Calculated properties

Compound	Symmetry	System	Theory	Remark	Volume per atom [Å^3/atom]	experiment
Pb₃S₂Se	P-3m1, no. 164	-	PET-MAD-S 1.6 (machine-learned potential)	-	28	-
NbSiC2	P63mc	-	r2SCAN	-	12	-
TiWNa₂S₄	P3m1, no. 156	at 1 gigapascals	MACE-MPA-0 (machine-learned potential)	-	19	-
InCuGa₂O₄	P-6m2, no. 187	-	PBE+U	-	12	-
Ga₃PAsSb	P3m1, no. 156	-	PBE+D3	-	24	-
BaAgBi	P6₃/mmc, no. 194	-	PET-OMat-S (machine-learned potential)	-	34	volume = 32.39 Å³/atom (diffraction)
Ag₂CoNiF₇	C2/m, no. 12	-	PBE+U	-	13	-
CuInSSe	Pmm2	-0.75% uniaxial strain along [100]	MACE-MPA-0 (machine-learned potential)	-	24	-
Cd₂SSe	P3m1, no. 156	+1.5% (11-20) biaxial strain	PBEsol	-	27	-
AlBNAs	P-6m2, no. 187	at 3 gigapascals	PET-OMAD-S+D3(BJ) (machine-learned potential)	-	13	-
Co₂RuO₄	Imma, no. 74	-2% uniaxial strain parallel to [010]	CHGNet 0.3.0 (machine-learned potential)	-	10	-
MnWAl₂	P4/mmm, no. 123	-	PBEsol	-	14	-
Mn₂NiAuAs₂	R3m, no. 160	-	PET-OMat-S (machine-learned potential)	-	17	-
PVO₄	I4₁/a, no. 88	-	PET-OMAD-S (machine-learned potential)	-	9	PVO4 (Cmcm): volume = 10.65 Å³/atom (diffraction)
Cu₂Sb	P4/nmm, no. 129	-	PET-OMat-S (machine-learned potential)	-	16	volume = 16.28 Å³/atom (diffraction)
IrAl	P3m1, no. 156	-2% (0001) biaxial strain	MACE-MPA-0 (machine-learned potential)	-	14	-
elpasolite (K₂NaAlF₆)	-	-2.25% (111) biaxial strain	LDA	-	12	unstrained K2NaAlF6 (Fm-3m): volume = 13.36 Å³/atom (diffraction)
Ti₂SSeTe₂	P3m1, no. 156	-	PBE+D3(BJ)	-	22	-
Cd₂HfGeO₆	R3, no. 146	at 4 gigapascals	PET-OMAD-S (machine-learned potential)	-	11	-
KLaRu₂O₆	P4/mmm, no. 123	-	PBE	-	12	-
NiAs-type SnCu	P63/mmc	-	PBE	-	19	volume = 19.33 Å³/atom (diffraction)
Ga3Al3N4P2	Cm	-	vdW-DF-C09	-	14	-
Cs₂ZnBr₄	Pnma, no. 62	-	PET-MAD-S 1.6 (machine-learned potential)	-	38	volume = 38.24 Å³/atom (diffraction)
Mg₄SSeTe₂	P-42m, no. 111	-1% (001) biaxial strain	LDA	-	27	-
CoZn₅O₆	P3m1, no. 156	+1% (0001) biaxial strain	rigid-ion Morse (force field)	-	12	-
ZrWN₂	P-6m2, no. 187	-	PET-OMat-S (machine-learned potential)	-	13	-
SnWO₅	I4mm, no. 107	at 15 gigapascals	vdW-DF-cx	doubtful: it relaxed to a cell whose proportions differ from the given one's by over 8%	14	-
InN	P-6m2, no. 187	at 3 gigapascals	r2SCAN	-	13	InN (P63mc) at ambient pressure: volume = 15.39 Å³/atom (diffraction)
ZrGeSi₂O₈	C2/m, no. 12	at 4 gigapascals	PBEsol	-	9	-
W	-	-0.75% (110) biaxial strain	PET-MAD-S 1.6 (machine-learned potential)	-	16	unstrained W (Im-3m): volume = 15.85 Å³/atom (diffraction)
YbZnS₂	R-3m, no. 166	at 6 gigapascals	PBE	-	18	-
Ca₂InTaO₆	P4/mmm, no. 123	-	PBE	-	14	-